DFT results

PBE gives NaLiTaNbO6 [R3] (-0.5% uniaxial strain along [1-100]) a lattice constant a of 5.370 angstrom, a c of 13.95 angstrom, a density of 5.697 g/cm3, an average nearest-neighbor distance of 1.979 angstrom, a min. O–1NN distance of 1.897 angstrom and a distance from oxygen to the furthest atom in its first coordination sphere of 2.319 angstrom.
PBEsol gives Mn2AlAs3 [P-6m2] (at 3 GPa) a lattice constant a of 3.713 angstrom, a c of 8.013 angstrom, a density of 6.276 g/cm3, an average nearest-neighbor distance of 2.489 angstrom, a min. Mn–1NN distance of 2.449 angstrom and a distance from manganese to the furthest atom in its first coordination sphere of 2.715 angstrom.
PBE predicts that CsTlBrF2 [Imm2] has a lattice constant a of 7.944 angstrom, a unit-cell parameter b of 9.753 angstrom, a c of 7.595 angstrom, a density of 5.138 g/cm3 and an average nearest-neighbor distance of 2.560 angstrom.
PBEsol gives K2NiF4-type dicalcium germanate [I4/mmm] a lattice constant a of 3.740 angstrom, a c of 11.64 angstrom, a density of 4.422 g/cm3, an average nearest-neighbor distance of 1.980 angstrom, a min. O–1NN distance of 1.870 angstrom and a distance from oxygen to the furthest atom in its first coordination sphere of 1.891 angstrom. When it is measured, a = 3.7, c = 11.88 Å (K2NiF4 type, 298 K, X-ray powder diffraction) and the density is 4.42 g/cm³ (K2NiF4 type, 298 K, X-ray density, X-ray powder diffraction).
PBE gives Ga2NAs [P3m1] a lattice constant a of 3.646 angstrom, a c of 12.07 angstrom, a density of 5.460 g/cm3 and an average nearest-neighbor distance of 2.139 angstrom.
PBE predicts that DyFe4Zn8 [Fmmm] has a lattice constant a of 5.042 angstrom, a unit-cell parameter b of 12.18 angstrom and a c of 12.54 angstrom.
PBE gives cubic SrVO3 (opposite spins on successive (001) layers) a lattice constant a of 3.859 angstrom, a density of 5.392 g/cm3 and an average nearest-neighbor distance of 2.088 angstrom. In experiments on SrVO3 (cubic perovskite, Pm-3m), a = 3.842 Å (powder X-ray diffraction).
PBEsol predicts that sodium niobium oxide (NaNbO3) [R3m] ([0001] axis strained uniaxially by +0.8%) has a lattice constant a of 5.555 angstrom, a c of 6.939 angstrom, a density of 4.403 g/cm3, an average nearest-neighbor distance of 2.002 angstrom, a min. Na–1NN distance of 2.520 angstrom and a distance from sodium to the furthest atom in its first coordination sphere of 2.520 angstrom. In the lab, unstrained NaNbO3 (lueshite, Pbcm) shows a density of 4.575 g/cm³ (X-ray density).
PBEsol gives V4CN3 [Pm-3m] (at 7.5 GPa) a lattice constant a of 4.054 angstrom, a density of 6.424 g/cm3, an average nearest-neighbor distance of 2.027 angstrom and a V-site bond length averaged over the 6 nearest neighbours of 2.027 angstrom.
PBEsol predicts that Hf2Zr2WC5 [R-3m] (+1% biaxial strain parallel to (0001)) has a lattice constant a of 3.262 angstrom, a c of 39.40 angstrom, a density of 10.75 g/cm3, an average nearest-neighbor distance of 2.280 angstrom, a min. Zr–1NN distance of 2.321 angstrom and a distance from zirconium to the furthest atom in its first coordination sphere of 2.332 angstrom.
PBEsol predicts that La2IrSn4 [Amm2] (+3% biaxial strain parallel to (010)) has a lattice constant a of 4.696 angstrom, a unit-cell parameter b of 4.474 angstrom, a c of 17.95 angstrom, a density of 8.320 g/cm3, an average nearest-neighbor distance of 2.878 angstrom and a min. Sn–1NN distance of 2.579 angstrom.
PBE gives barium titanium oxide (BaTiO3) [Amm2] a lattice constant a of 3.980 angstrom, a unit-cell parameter b of 5.773 angstrom, a c of 5.818 angstrom, a density of 5.794 g/cm3 and an average nearest-neighbor distance of 2.069 angstrom. Experimentally, it has a = 3.99, b = 5.669, c = 5.682 Å (diffraction, on the paper's own axes). Experimentally, BaTiO3 (perovskite, P4mm) has a density of 6 g/cm³ (approximate).
PBE+D3(BJ) predicts that ordered InSe0.125S0.875 [P3m1] (at 0.5 GPa) has a lattice constant a of 3.874 angstrom, a c of 32.10 angstrom, a density of 4.862 g/cm3, an average nearest-neighbor distance of 2.539 angstrom and an In-site bond length averaged over the 4 nearest neighbours of 2.598 angstrom.
PBE gives Ba2TiPbO6 [P4/mmm] (at 5 GPa) a lattice constant a of 4.144 angstrom, a c of 8.234 angstrom, a density of 7.348 g/cm3, an average nearest-neighbor distance of 2.177 angstrom, a min. O–1NN distance of 1.910 angstrom and a distance from oxygen to the furthest atom in its first coordination sphere of 2.072 angstrom.
PBE predicts that Ba2HfO4 [I4/mmm] (at 4 GPa) has a lattice constant a of 4.149 angstrom, a c of 13.45 angstrom, a density of 7.414 g/cm3 and an average nearest-neighbor distance of 2.243 angstrom.
PBE gives rock-salt barium monotelluride [Fm-3m] a lattice constant a of 7.064 angstrom, a density of 4.992 g/cm3 and an average nearest-neighbor distance of 3.532 angstrom. As measured, it has a = 6.99 Å (rock-salt, 298 K) and a density of 5.13 g/cm³ (298 K).